Calculated properties

RbB4CN3 (space group P-6m2) was studied in r2SCAN+rVV10, where its mean atomic volume equals 14.8 A^3/atom.
Within r2SCAN, Ge2C (space group C222, no. 21) is found to have a mean atomic volume of 18.8 A^3/atom.
Na2MgMoO4 (space group Pmn21) was studied in r2SCAN, where its mean atomic volume equals 12.8 A^3/atom.
Within r2SCAN, Zr5FeAu2 (space group I4/mcm, no. 140) is found to have a mean atomic volume of 20.0 A^3/atom.
Within r2SCAN+rVV10, CuNbO2(CO3) (space group P21, no. 4) is found to have a mean atomic volume of 12.5 A^3/atom.
Within r2SCAN, Mn4Zn (space group I4/m, no. 87) is found to have a mean atomic volume of 14.5 A^3/atom.
Within r2SCAN+rVV10, Sc4Ru2CdZn (space group P4/mmm) is found to have a mean atomic volume of 17.9 A^3/atom.
Within r2SCAN+U, Cu3Be2O5 (space group Pmmm, no. 47) is found to have a mean atomic volume of 9.1 A^3/atom.
Within r2SCAN+rVV10, CrRuO5 (space group P4/n, no. 85) is found to have a mean atomic volume of 11.2 A^3/atom.
Within r2SCAN, Ba2TaO5 (space group P-1, no. 2) is found to have a mean atomic volume of 15.4 A^3/atom.
BaZnTi2N4 (space group Ama2, no. 40) was studied in r2SCAN+rVV10, where its mean atomic volume equals 16.5 A^3/atom.
Co7TaO12 (space group R3, no. 146) was studied in r2SCAN+U, where its mean atomic volume equals 9.9 A^3/atom.
Within vdW-DF3-opt2, rhombohedral Sb2Te3 (space group R-3m, no. 166) is found to have a mean atomic volume of 32.5 A^3/atom. As measured, it has a volume of 31.97 Å³/atom (302 K, diffraction).
Within r2SCAN+rVV10, Hf2SnO6 (space group P21/c, no. 14) is found to have a mean atomic volume of 11.6 A^3/atom.
Within r2SCAN+U, FeO (space group C2/c, no. 15) is found to have a mean atomic volume of 10.3 A^3/atom. Experimentally, FeO (R-3m) has a volume of 10.05 Å³/atom (10 K, diffraction).
Within r2SCAN, MnPdGe2 (space group P21/m, no. 11) is found to have a mean atomic volume of 15.7 A^3/atom.
GeS2 (space group Cc, no. 9) was studied in r2SCAN+rVV10, where its mean atomic volume equals 25.2 A^3/atom. As measured, GeS2 (I-42d) has a volume of 22.88 Å³/atom (diffraction).
Within r2SCAN, GdNbSiN4 (space group P21/c, no. 14) is found to have a mean atomic volume of 12.9 A^3/atom.
Ru3O8 (space group P21/c, no. 14) was studied in r2SCAN, where its mean atomic volume equals 11.6 A^3/atom.
Within r2SCAN, Pt9Si (space group Pmma, no. 51) is found to have a mean atomic volume of 15.3 A^3/atom.
Within r2SCAN, MgGa2GeO6 (space group P-1, no. 2) is found to have a mean atomic volume of 10.5 A^3/atom.
Within r2SCAN, K2ReCl2F4 (space group C2/m) is found to have a mean atomic volume of 19.4 A^3/atom.
Na4CaTeI4 (space group I4/mmm, no. 139) was studied in r2SCAN, where its mean atomic volume equals 33.3 A^3/atom.
Hf3N (space group P21/m, no. 11) was studied in r2SCAN, where its mean atomic volume equals 17.3 A^3/atom.
Within r2SCAN, Pt3RhO5 (space group P42/m, no. 84) is found to have a mean atomic volume of 12.4 A^3/atom.
Within r2SCAN, ScCoGe (space group Pnma) is found to have a mean atomic volume of 15.4 A^3/atom.
AgCo2O4 (space group Cm, no. 8) was studied in r2SCAN+U, where its mean atomic volume equals 11.7 A^3/atom.
GaZr2MoN5 (space group P1, no. 1) was studied in r2SCAN, where its mean atomic volume equals 12.3 A^3/atom.
EuTiCr3As5 (space group P63mc) was studied in r2SCAN, where its mean atomic volume equals 18.7 A^3/atom.
Within r2SCAN, ZrAg3Si (space group P4/m) is found to have a mean atomic volume of 18.5 A^3/atom.
CoRuAs4 (space group P2/m) was studied in r2SCAN, where its mean atomic volume equals 16.1 A^3/atom.
Sc4Sn7Sb4S24 (space group C2/m, no. 12) was studied in HSE06+D3, where its mean atomic volume equals 24.5 A^3/atom.